Simulation summary

Within r²SCAN, Bi$_2$O$_3$ (P-3m1) is found to have a C$_{44}$ of 46.72 GPa, a Hill-averaged Poisson ratio of 0.387, an isotropic aggregate V$_P$ of 4.114 km s⁻¹, a polycrystalline shear wave velocity of 1.770 km s⁻¹ and a Debye temperature from elastic wave velocities of 239.5 K. In experiments on Bi2O3 (α, P21/c), the Debye temperature is 316 K. Within GGA-PBEsol, Cu$_2$SiGeAs$_2$Te$_2$ (R3m) (2/2 superlattice) is found to have a formation energy of 0.0 eV atom⁻¹. B2 RuSi was studied in PBEsol+DMFT, where its maximum long-time d-shell magnetic moment in the paramagnetic phase equals 0.000 μB, its largest instantaneous d-shell magnetic moment equals 1.400 μB and its mass enhancement m*/m equals 1.056. Fe$_3$Pd$_4$Ni (I4/mmm) was studied in MACE-MPA-0 (machine-learned potential), where its VRH shear modulus G equals 75.38 GPa, its VRH-averaged elastic modulus E equals 197.3 GPa, its C$_{11}$ equals 237.5 GPa, its C$_{12}$ equals 139.7 GPa, its C$_{13}$ equals 141.3 GPa and its C$_{33}$ equals 225.8 GPa. Pb3SnSe2S2 (Pmm2) (2 + 2 superlattice) was studied in r²SCAN, where its formation energy equals -0.6 eV atom⁻¹. Within GGA-PBEsol, CaHfSb$_2$ (R-3m) is found to have a calculated E$_g$ of 0.0 eV. Within PBEsol+SOC, Sc$_6$Ru$_4$FeCo (P4/mmm) (1/1 superlattice) (remark: doubtful) is found to have a DOS within ~0.4 eV of E$_F$ of 0.877 states/eV per atom. LaFeGe (P4/nmm) was studied in r²SCAN+rVV10, where its formation energy equals -0.4 eV atom⁻¹. 1T-TiS$_2$ (P-3m1) was studied in M06-SX, where its calculated E$_g$ equals 0.8 eV. In the lab, TiS2 (P-3m1) shows a band gap of 0.3 eV (give or take 0.1, an indirect gap, at an unstated temperature, by angle-resolved photoemission, on a nearly stoichiometric sample). Mg$_2$SnGeO$_6$ (Amm2) (2/2 superlattice) was studied in revM11, where its median optical transition energy E$_{med}$ equals 18.41 eV. Within r²SCAN, NbIr$_3$ (Pm-3m) is found to have an a of 3.904 angstrom, a mass density of 18.69 g/cm³, a mean nearest-neighbour distance of 2.761 angstrom and an average bond length from Ir to its 12 closest atoms of 2.761 angstrom. As measured, NbIr3 (Pm-3m) has a = 3.893 Å (diffraction) and a density of 18.8 g/cm³ (L12). Within SOGGA, Al (Cmcm) is found to have a DOS within ~0.4 eV of E$_F$ of 0.412 states/eV per atom. Within GGA-PBEsol, TaNbAl$_6$ (P4/nmm) (2/2 superlattice) is found to have a DOS within ~0.4 eV of E$_F$ of 0.168 states/eV per atom, a VRH shear modulus G of 110.1 GPa, a VRH-averaged elastic modulus E of 260.2 GPa, a Hill-averaged Poisson ratio of 0.182, an isotropic aggregate V$_P$ of 6.992 km s⁻¹ and a polycrystalline shear wave velocity of 4.361 km s⁻¹. LaFeO3 (Pm-3m) was studied in LDA, where its cell volume per atom equals 11 Å³/atom. In experiments on LaFeO3 (Pnma), the volume is 12.10 Å³/atom (50 K, diffraction). LiLa$_2$AuO$_2$TeS (Pm) (2/2 superlattice) was studied in GGA-PBEsol, where its average electron effective mass equals 0.34 m0. Zn2SeS (P-4m2) (3 + 3 superlattice) was studied in HSE, where its hole effective mass m$_h$* harmonically averaged over directions equals 0.407 m0. Within r²SCAN, MoWB (P4/nbm) (2/2 superlattice) is found to have a cell volume per atom of 12 Å³/atom. Within PBEsol+DMFT, Ti$_3$Ag$_3$Pt$_2$ (R-3m) (1/1 superlattice) is found to have a maximum long-time d-shell magnetic moment in the paramagnetic phase of 0.382 μB, a largest instantaneous d-shell magnetic moment of 1.671 μB and a mass enhancement m*/m of 1.291. MgP$_2$ (I4$_1$22) was studied in SG4, where its C$_{33}$ equals 102.8 GPa, its C$_{44}$ equals 27.02 GPa, its highest Γ-point phonon frequency of the simulation cell equals 430.8 cm⁻¹ and its Hill-averaged Poisson ratio equals 0.330. Ba$_2$AlGaSn$_2$H$_2$ (P3m1) (2/2 superlattice) was studied in r²SCAN, where its formation energy equals -0.6 eV atom⁻¹. KNaCu2TeSe (P-3m1) (2 + 2 superlattice) was studied in PET-OMAD-S (machine-learned potential), where its C$_{44}$ equals 14.02 GPa, its Hill-averaged Poisson ratio equals 0.253, its isotropic aggregate V$_P$ equals 3.732 km s⁻¹, its polycrystalline shear wave velocity equals 2.146 km s⁻¹ and its Debye temperature from elastic wave velocities equals 247.3 K. MoWCr10 (Pmmm) (1 + 1 superlattice) was studied in r²SCAN+rVV10, where its DOS within ~0.4 eV of E$_F$ equals 0.670 states/eV per atom. Within GGA-PBEsol, Ce$_2$NiZn$_3$ (Pmm2) is found to have a DOS within ~0.4 eV of E$_F$ of 2.339 states/eV per atom, a DOS spin polarization near E$_F$ of 13.73 % and a largest local magnetic moment (spin contribution) of 0.295 μB. Within MACE-MPA-0 (machine-learned potential), AgCuAuI$_4$ (I-4) is found to have a formation energy of -0.3 eV atom⁻¹. Within v2-sregTM, La$_2$Pd$_2$Ga$_4$SiGe (Pmm2) (1/1 superlattice) is found to have a calculated E$_g$ of 0.0 eV. A 2D sheet of Mn$_2$Ga$_2$Se$_5$ (bilayer, 180° twist, Se above subsurface Se) was studied in rVV10 (remark: doubtful), where its DOS spin polarization near E$_F$ equals -0.32 %. Within GGA-PBEsol, Cd4CoCu3 (P4/mmm) is found to have a bulk modulus K of 115 GPa. Hf2Pd2Ni2ZnGa (P-4m2) (1 + 1 superlattice) was studied in MACE-MPA-0 (machine-learned potential), where its formation energy equals -0.6 eV atom⁻¹. Within GGA-PBEsol, TaMnO$_2$F$_4$ (P4/mmm) (2/2 superlattice) (remark: not the ground state) is found to have a net spin moment of 0.5 μB per atom. Sc$_4$BC (P-4m2) (2/2 superlattice) was studied in PET-MAD-S 1.6 (machine-learned potential), where its cell volume per atom equals 19 Å³/atom. Zr2TeSeS2 (P2/m) (periodic 2/2 multilayer) was studied in vdW-DF3-opt1, where its cell volume per atom equals 25 Å³/atom. CsAg$_2$BrCl$_2$ (Cmcm) was studied in HSE, where its calculated E$_g$ equals 3.4 eV.